First-principles data

| compound | space group | method | atomic volume [Å³/atom] | expt. |
|---|---|---|---|---|
| Sr2RhHfO6 | P21/c | r2SCAN | 12.8 | - |
| filled β-manganese Mo3Co2N | - | r2SCAN | 12.2 | volume 12.34 Å³/atom (diffraction) |
| FePd15Se32 | P-1 | r2SCAN | 20.9 | - |
| ZrAsTe | Immm | r²SCAN+rVV10 | 23.8 | - |
| Hf2TiN | R-3m | r2SCAN | 16.3 | - |
| EuPd3B | Pm-3m | r²SCAN+rVV10 | 16.1 | volume 14.78 Å³/atom (diffraction) |
| MnTe | F-43m | r²SCAN+rVV10 | 30.9 | MnTe (P63/mmc): volume 25.20 Å³/atom (diffraction) |
| Cu3TaS4 (copper tantalum sulfide) | I-42m | r2SCAN | 18.7 | - |
| PbSi23Se48 | C2 | rev-vdW-DF2 | 28.0 | - |
| kusachiite (copper bismuth oxide) | - | r2SCAN | 15.1 | volume 14.96 Å³/atom (30 K, diffraction) |
| SiTe (silicon monotelluride) | R3m | r²SCAN+rVV10 | 24.8 | - |
| Hf5CuSb3 | P63/mcm | r2SCAN | 20.1 | - |
| ZrTi7V16O32 | I-42m | r²SCAN+U | 11.2 | - |
| Cu2GeSeS2 | Cc | r²SCAN+rVV10 | 19.1 | - |
| AgIn2SbTe2 | I-4m2 | HSE06+D3 | 32.7 | - |
| LiNbO3 (lithium niobate) | Pnma | r2SCAN | 10.2 | LiNbO3 (R3c): volume 10.55 Å³/atom (diffraction) |